DFT results

ReS₂Se₂Ti, two-dimensional (2D) nanosheet | PBEsol | ΔHf -0.83 eV/atom
tetragonal AsGa₂InSb₂ in I4̄m2 | PBEsol | ΔHf 0.05 eV/atom
NaNbSe3 in R3c | MACE-MPA-0+D3(BJ) (machine-learned potential) | ΔHf -0.72 eV/atom
Ca2RuO4 in Cmce | SCAN (remark: doubtful: it includes the strain energy of another functional's geometry) | ΔHf -2.39 eV/atom
BaSrHfNbO6 in F-43m | PBE | ΔHf -3.04 eV/atom
cubic PbSi (lead silicide) in Pm3̄m | r²SCAN (remark: doubtful: it includes the strain energy of another functional's geometry) | ΔHf 0.70 eV/atom
IrNi7Si8 in Cm | PBEsol | ΔHf -0.61 eV/atom
orthorhombic Rb₂Co₃S₄ (rubidium cobalt sulfide) in Fmmm | r²SCAN | ΔHf -0.84 eV/atom
tetragonal BiGaO₂Te in I4mm | LDA | ΔHf -1.04 eV/atom
tetragonal IrZrP₂ (iridium zirconium phosphide) in P4/nmm | SevenNet-0 (machine-learned potential) | ΔHf -0.91 eV/atom
orthorhombic Br₃Cs₂I₃Pb₂ in Pmmm | SevenNet-0 (machine-learned potential) | ΔHf -1.28 eV/atom
rhombohedral CoLiO₄P in R3̄ | PBE (remark: doubtful: it includes the strain energy of another functional's geometry) | ΔHf -1.83 eV/atom
C40 Si₂V in P6₂22 | PBE | ΔHf -0.49 eV/atom [observed: formation enthalpy -30 kcal/mol (298 K)]
orthorhombic CaS₃ (calcium sulfide) in Pmm2 | PBE | ΔHf -0.82 eV/atom
tetragonal Ga₄Sn₃Ge (gallium tin germanide) in I4̄2m | RPBE (remark: doubtful: it includes the strain energy of another functional's geometry) | ΔHf 0.13 eV/atom
tetragonal SnCdO₂ (tin cadmium oxide) in P4mm | optB88-vdW | ΔHf -1.26 eV/atom
rhombohedral Li₂Na₂OS in R3m | MACE-MPA-0 (machine-learned potential) | ΔHf -1.23 eV/atom
monoclinic YScAl₂O₆ (yttrium scandium aluminum oxide) in P2₁/c | r2SCAN+D3(BJ) (remark: doubtful: it includes the strain energy of another functional's geometry) | ΔHf -3.41 eV/atom
monoclinic Sb₂Se₅Sn₂ in Cm | AM05 | ΔHf -0.31 eV/atom [observed: Sb2Se5Sn2 (phase not stated): formation enthalpy -338.6 kJ/mol (298 K, EMF)]
monoclinic InTe (indium telluride) in C2/m | r2SCAN+D3(BJ) (remark: doubtful: it includes the strain energy of another functional's geometry) | ΔHf -0.40 eV/atom [observed: InTe (I4/mcm): formation enthalpy -17.2 kcal/mol (298 K)]
rhombohedral Na₃YCl₆ (sodium yttrium chloride) in R3̄ | r²SCAN | ΔHf -2.31 eV/atom
hexagonal AlCo₆P₄ (aluminum cobalt phosphide) in P6̄m2 | r²SCAN | ΔHf -0.47 eV/atom
orthorhombic ZrTiO₄ (zirconium titanium oxide) in Pmc2₁ | SevenNet-0 (machine-learned potential) | ΔHf -3.13 eV/atom [observed: ZrTiO4 (alloy, Pbcn): formation enthalpy -2024 kJ/mol (298.15 K, oxide-melt solution calorimetry)]
hexagonal ScHfSi (scandium hafnium silicide) in P6₃/mmc | MACE-MPA-0 (machine-learned potential) | ΔHf -0.47 eV/atom